{"compound": "ScYN2", "space_group": "P3m1", "method": "revPBE", "m_e* [m_e]": 0.75}
{"compound": "Nb3VC2N2", "space_group": "Cm", "method": "LAK", "remark": "doubtful: it includes the strain energy of another functional's geometry", "E_f [eV/atom]": -0.68}
{"compound": "delafossite AgInO2", "space_group": "R-3m", "system": "-0.5% biaxial strain in the (0001) plane", "observed": "unstrained AgInO2 (R-3m): volume 14.63 Å³/atom (diffraction)", "method": "PET-MAD-S 1.6 (machine-learned potential)", "average volume per atom [A^3/atom]": 14.6}
{"compound": "CsRbPtI6", "space_group": "F-43m", "method": "r2SCAN", "lattice parameter a [Å]": 11.47, "crystal density [g/cm³]": 5.169, "⟨d_NN⟩ [Å]": 3.000, "smallest first-neighbour distance of platinum [Å]": 2.697, "longest center-to-vertex distance in the Pt coordination polyhedron [Å]": 2.697}
{"compound": "ScAlN2", "space_group": "P3m1", "method": "PBE", "crystal density [g/cm³]": 3.300, "⟨d_NN⟩ [Å]": 1.959, "lattice parameter a [Å]": 3.331, "unit-cell edge length c [Å]": 20.94, "average distance from the Sc site to its 4 nearest neighbors [Å]": 2.068}
{"compound": "4H-carborundum", "space_group": "P6_3mc", "observed": "a = 3.08 Å (4H, may contain about 1 at% Al, X-ray diffraction), density 3.2 g/cm³ (4-layer polytype, ceramic, sintered, mixed 4H/6H, powder with 1.69 wt% O)", "method": "LDA", "lattice parameter a [Å]": 3.066, "unit-cell edge length c [Å]": 10.04, "crystal density [g/cm³]": 3.259, "⟨d_NN⟩ [Å]": 1.877}
{"compound": "Al7P6As", "space_group": "R3m", "method": "LDA", "hole effective mass (harmonic mean over directions) [m_e]": 0.398, "Hill shear modulus [GPa]": 48.38, "Hill-averaged Young's modulus [GPa]": 122.3, "elastic constant C11 [GPa]": 160.4, "elastic constant C12 [GPa]": 54.65}
{"compound": "WSe2 (tungsten(IV) selenide)", "system": "2D form, at the lattice parameters of WS2", "method": "PBE0@PBE", "E_vac − E_CBM [eV]": 2.96}
{"compound": "Co2Pt2PdNi", "space_group": "C2/m", "method": "PBE", "smallest first-neighbour distance of nickel [Å]": 2.647, "longest center-to-vertex distance in the Ni coordination polyhedron [Å]": 2.714}
{"compound": "LuLaRu6Ge4", "space_group": "P6/mmm", "system": "pressurized to 3 GPa", "method": "LDA", "near-Fermi-level density of states (DOS, window half-width ≈ 0.4 eV) [states/eV per atom]": 0.877}
{"compound": "NiIBr", "system": "sheet", "method": "r2SCAN", "magnetization M [μB/atom]": 0.67}
{"compound": "HfSSe", "space_group": "R3m", "system": "+2% uniaxial strain along [1-100], other dimensions held", "method": "PBE", "m_e* [m_e]": 0.29}